DFT results

We ran vdW-DF-cx on GeSiO4 (#5) (biaxially strained by -3.6% in the (001) plane) and found that its calculated smallest direct gap is 4.251 eV.
We ran WC on SiGe (#156) and found that its calculated smallest direct gap is 0.435 eV.
Measurements on BaS (NaCl structure, Fm-3m) find a smallest direct gap of 3.94 eV (2 K, at X). We ran GW (G0W0@PBE) on zinc blende barium monosulfide and found that its calculated smallest direct gap is 4.797 eV.
In the lab, ZnS (P63mc) shows a band gap of 3.91 eV (2H, 2 K, gap at Gamma). When 2H-zinc monosulfide is calculated with GW (G0W0@PBE), the calculated smallest direct gap is 3.217 eV.
When InB2N2P (Cm) is calculated with SCAN, the calculated smallest direct gap is 1.095 eV.
When Zn3As2S2Cl8 (C2/m) (at 2 GPa) is calculated with HSE06@PBE, the calculated smallest direct gap is 3.602 eV.
When Ba2ZrTiO6 (#123) (biaxially strained by +1.5% in the (110) plane) is calculated with PBE, the calculated smallest direct gap is 2.208 eV.
We ran HSE06 on Zn2SeS (#156) and found that its calculated smallest direct gap is 2.715 eV.
When SrMg2P2 (#164) is calculated with rev-vdW-DF2, the calculated smallest direct gap is 2.145 eV.
When Sn6SiO8 (P63mc) (-2.4% biaxial strain in the (0001) plane) is calculated with HSE06, the calculated smallest direct gap is 2.018 eV.
As measured, ZnTe (F-43m) has a band gap of 2.26 eV. We ran PBE0@PBE on zinc telluride and found that its calculated smallest direct gap is 2.603 eV.
We ran rev-vdW-DF2 on MgSnZn2O4 (#8) (+4.5% [001] uniaxial strain, lateral dimensions fixed) and found that its calculated smallest direct gap is 1.622 eV.
When AlBNP (#187) is calculated with r2SCAN, the calculated smallest direct gap is 1.004 eV.
We ran LDA on barium sulphite (#11) and found that its calculated smallest direct gap is 4.242 eV.
We ran vdW-DF on SrPbSn2O6 (Amm2) and found that its calculated smallest direct gap is 0.883 eV.
When Ge2HfSiN4O2 (P1) (+2% uniaxial strain along [010], other dimensions held) is calculated with HSE06@PBE, the calculated smallest direct gap is 3.997 eV.
We ran r2SCAN on InGa3AlSb5 (#44) (biaxially strained by +1.2% in the (001) plane) (remark: doubtful: the gap is so narrow that the bands may be crossed or inverted) and found that its calculated smallest direct gap is 0.068 eV.
As measured, ZrO2 (monoclinic, P21/c) has a smallest direct gap of 5.3 eV (electron energy loss spectroscopy). We ran HSE06@PBE on ferroelectric orthorhombic zirconium(IV) oxide and found that its calculated smallest direct gap is 6.061 eV.
When Ge3Si3N8 (#6) (biaxially strained by +1.2% in the (100) plane) is calculated with HSE06@PBE, the calculated smallest direct gap is 4.395 eV.
When MoO3 (orthorhombic alpha-MoO3, Pnma) is measured, the smallest direct gap is 3.2 eV (nanostructure, diffuse reflectance spectroscopy). We ran HSE06@PBE on α-MoO3 (Pnma) (-1% uniaxial strain along [100]) and found that its calculated smallest direct gap is 4.287 eV.
Measurements on unstrained Ga2O3 (corundum, R-3c) find a smallest direct gap of 5.32 eV. We ran HSE06@PBE on alpha-gallium sesquioxide ((0001) plane strained biaxially by +1.6%, remaining dimensions unchanged) and found that its calculated smallest direct gap is 4.120 eV.
When Mg2Cd2Se3Te (#156) is calculated with HSE06@PBE, the calculated smallest direct gap is 1.754 eV.
We ran r2SCAN on SnGeSi4 (#156) (uniaxial strain ∥ [1-100]: +1.5%) and found that its calculated smallest direct gap is 0.402 eV.
When Li2TaNbO6 (#148) ((0001) plane strained biaxially by +2.4%, remaining dimensions unchanged) is calculated with PBEsol0, the calculated smallest direct gap is 5.002 eV.
In experiments on Si3N4 (P31c), the optical gap is 5.6 eV (powder, diffuse reflectance edge). We ran PBE+D3 on alpha-trisilicon tetranitride and found that its calculated smallest direct gap is 4.775 eV.
When ZrPtS4 (#10) (biaxially strained by -4.5% in the (100) plane) is calculated with GW (G0W0@PBE) (remark: doubtful: the step to a band edge, which was taken from another method's bands, may not hold here), the calculated smallest direct gap is 1.257 eV.
We ran PBEsol on MgZnSe2 (#160) (uniaxial strain ∥ [0001]: -1.5%) and found that its calculated smallest direct gap is 1.535 eV.
We ran HSE06@PBE on CdGe2I6 (#164) (shear strain of +2.25% between the [11-20] and [1-100] directions) and found that its calculated smallest direct gap is 2.740 eV.
We ran optB86b-vdW on SnSi3O8 (P1) and found that its calculated smallest direct gap is 3.772 eV.
When NaCa2LaTi4O12 (#111) (biaxially strained by +1.6% in the (100) plane) is calculated with r2SCAN, the calculated smallest direct gap is 2.233 eV.
We ran HSE06 on In2Ga3Al3N8 (#6) and found that its calculated smallest direct gap is 2.301 eV.
As measured, GaN (P63mc) has a band gap of 3.4 eV (2H). We ran HSE06 on gallium mononitride and found that its calculated smallest direct gap is 2.978 eV.